First-principles data

With DFT-r2SCAN, we obtain for a (010) slab of monoclinic NbTa$_{3}$C$_{4}$ [C2/m] (film thickness 6.3 Å) a density of states within about 0.2 eV of the Fermi level of 0.372 states/eV per atom.
Calculations on a (100) slab of monoclinic SnCdO$_{3}$ [C2/m] (film thickness 5.8 Å) with DFT-PBE yield an electron affinity of 5.97 eV.
With optB88-vdW, we obtain for a Ti$_{Hf}$ center (next to 1 C and 5 N) in tetragonal ZrHf$_{2}$CN$_{2}$ [I4mm] (10% Ti-doped) a density of states within about 0.4 eV of the Fermi level of 0.254 states/eV per atom.
Calculations on an Al$_{Ge}$ center (site 1 of 2) in monoclinic Ge$_{2}$STe [Cm] (1 in every 18 substituted) with DFT-PBE (remark: doubtful: it includes the strain energy of another functional's geometry) yield a substitution energy of -0.47 eV.
With PBE+D3(BJ), we obtain for monoclinic H$_{8}$AsPF$_{2}$ [Cm] (remark: doubtful) a hole mass (harmonic mean over directions) of 4.391 m_e.
Calculations on a sheet of 1T-SnSe2 [P-3m1] (1 layer) with CHGNet 0.3.0+D3(BJ) (machine-learned potential) yield a cleavage energy of 0.39 J/m².
Calculations on MgHgS2 [R3m] (under +1.5% of biaxial strain in the (0001) plane ({111} on the underlying cubic axes)) with DFT (LDA) yield a theoretical widest gap near the Fermi level of 0.607 eV and a theoretical gap between filled and empty levels of 0.607 eV.
With DFT (LDA), we obtain for an Al$_{Si}$ center in 3C-SiC (1 in every 27 substituted) a substitution energy of 1.82 eV.
Calculations on a (100) slab of monoclinic Ti$_{3}$Zr$_{2}$HfN$_{6}$ [C2/m] (film thickness 14.0 Å) with DFT-r2SCAN yield a mean distance to the nearest neighbour of 2.121 Å, a distance between the film's outermost nuclei of 12.45 Å and a shortest distance between two atoms of 1.979 Å.
Calculations on orthorhombic In$_{4}$P$_{2}$AsSb [Pmm2] with DFT-PBE yield a formation energy of -0.18 eV per atom.
With DFT (LDA), we obtain for a 2D form of 3R-WS$_{2}$ (1 layer thick) an ionization potential of 5.67 eV. As measured, WS2 (R3m) has an ionisation energy of 5.74 eV (film, 1 layer).
With DFT-PBE, we obtain for a W$_{Re}^{0}$ center in tetragonal ReWO$_{6}$ [P4/mmm] (periodic cell with 32 atoms) a density of states within about 0.4 eV of the Fermi level of 0.136 states/eV per atom.